Calculated properties

DFT (PBE) run on BaLi2Si4 [Ima2] finished: direction-averaged hole mass m_h (harmonic mean) = 0.344 mₑ
DFT (PBE) run on N3Sc2Y [C2/m], -0.5% isotropic strain within the (100) plane finished: a-axis length = 17.11 angstrom, b lattice parameter = 3.271 angstrom, cell length c = 5.668 angstrom, ρ = 4.901 g/cm3, mean nearest-neighbour distance = 2.285 angstrom, minimum first-shell coordination distance d_min of Sc = 2.268 angstrom
DFT (LDA) run on nickel monoxide [P42/mmc] finished: cell volume per atom = 9.2 Å3/atom [lab value: NiO (Fm-3m): volume 9.08 Å³/atom (diffraction)]
DFT (PBE) run on paraelectric LN [R-3c], at a pressure of 16 GPa (remark: doubtful) finished: direction-averaged hole mass m_h (harmonic mean) = 0.789 mₑ
GLLB-SC run on SnGe5N8 [F-43m], +1.6% uniaxial strain along [001], other dimensions held finished: electron effective mass m* = 0.15 mₑ
DFT (PBEsol) run on CdCrTe2 [R3m] finished: N(E) within ~0.2 eV of E_F = 0.497 states/eV per atom, mean magnitude of the group velocity on the Fermi surface = 3.578 10⁵ m/s, electron spin polarization in an energy window around E_F = 100 %, maximum spin magnetic moment on a single atom = 3.627 μ_B
DFT (LDA) run on siderite (ferrous carbonate), fixed MgCO3 cell finished: magnetization M = 0.80 μ_B/atom
DFT (PBEsol) run on LaRu3Si2 [P6/mmm], +2.4% biaxial strain in the (0001) plane, other dimensions held finished: mean nearest-neighbour distance = 2.590 angstrom, minimum first-shell coordination distance d_min of Si = 2.445 angstrom, longest Si bond length in the first coordination shell = 2.445 angstrom
MACE-MPA-0 (machine-learned potential) run on GeC [P63/mmc] finished: cell volume per atom = 11.5 Å3/atom
PBE+D3(BJ) run on AlBrCuI3 [Cm] finished: direction-averaged hole mass m_h (harmonic mean) = 0.895 mₑ
PBE+D3(BJ) run on Br6CdHf [R3] finished: calculated band gap = 2.81 eV
MACE-MPA-0 (machine-learned potential) run on O6Pb2SnTi [Amm2] finished: lowest optical phonon frequency at Γ (imaginary shown as negative) = -69.69 cm-1
HSE03 run on rutile germanium oxide finished: calculated band gap = 3.15 eV [lab value: band gap 4.68 eV (rutile, 10 K, optical absorption)]
DFT (PBE) run on Bi2Mn3Zr3 [R32], NSP calculation finished: cell volume per atom = 18.3 Å3/atom
DFT (r2SCAN) run on ordered InP0.5Sb0.5 [P-4m2] finished: arithmetic mean of the Voigt and Reuss shear moduli = 26.94 GPa, Hill-averaged Young's modulus = 69.22 GPa, elastic stiffness c11 = 95.93 GPa, elastic stiffness c12 = 23.56 GPa, elastic stiffness c13 = 41.13 GPa, elastic stiffness c33 = 78.14 GPa
DFT (r2SCAN) run on ordered Mg0.5Zn0.5Cu3 [P4/mmm], -0.8% isotropic strain within the (110) plane finished: a-axis length = 3.682 angstrom, cell length c = 7.276 angstrom, ρ = 7.929 g/cm3, mean nearest-neighbour distance = 2.557 angstrom, minimum first-shell coordination distance d_min of Cu = 2.547 angstrom, longest Cu bond length in the first coordination shell = 2.629 angstrom